Computed values

crystal & space group & system & functional & remark & result & experiment \\
\hline
Au dissolved in Al at 245°C under +0.4 GPa & - & - & LDA & positive pressure is hydrostatic tension & solute-vacancy binding energy 0.150 eV; exchange barrier 0.533 eV; attempt frequency 0.752 THz; log10 of the solute's D in cm²/s -13.42 & - \\
B$_2$LiNbO$_6$ & P2$_1$, monoclinic & - & r²SCAN & - & volume 13 Å³/atom & - \\
ThZn$_2$ & P6/mmm, hexagonal & (10$\bar{1}$1) surface plane & PBE & - & surface energy 1.0 J/m2 & - \\
delafossite AgO$_2$Sc & - & - & DD-r²SCANH with spin-orbit coupling & - & calculated band gap 4.0 eV & optical gap = 3.8 eV (powder, diffuse reflectance) \\
Rh2NdSb2 & P4/nmm, #129 & - & r²SCAN & 4f levels left out & calculated band gap 0.0 eV & - \\
Ir$_8$LaLu$_7$ & P4/mmm, tetragonal & - & r²SCAN & - & volume 19 Å³/atom & - \\
sample of MoS$_2$ grown at 1100 °C (anion share 0.86) with 10^20.7 Nb and 10^20.15 Cl dopant atoms per cubic centimeter & - & - & r²SCAN & - & log10 of the holes per cm³ 20.56; supersaturation 0.156 eV & - \\
PtRhY$_2$ & Fm$\bar{3}$m, cubic & - & r²SCAN & - & net magnetic moment 0.0 μB/atom & - \\
LiBeN & R-3m & - & r²SCAN & - & mean surface energy of the equilibrium shape 0.57 J/m²; share of the equilibrium shape on its main form of face 50 %; flatness of the equilibrium shape 2.05; elongation of the equilibrium shape 1; sphericity of the equilibrium shape 0.78; formation energy of a 5 nm particle -0.928 eV per atom & - \\
SiC: 4H-SiC with 3 C added and 1 Si removed, structure 8be9a0 & - & - & r²SCAN & - & energy from the start -5.13 eV & - \\
CdBrCl & P3m1 & - & HSE06 & - & calculated least direct gap 4.27 eV & - \\
α-BiB3O6 & C2 & - & G0W0 with spin-orbit coupling & - & calculated band gap 6.0 eV & band gap = 4.55 eV (single crystal) \\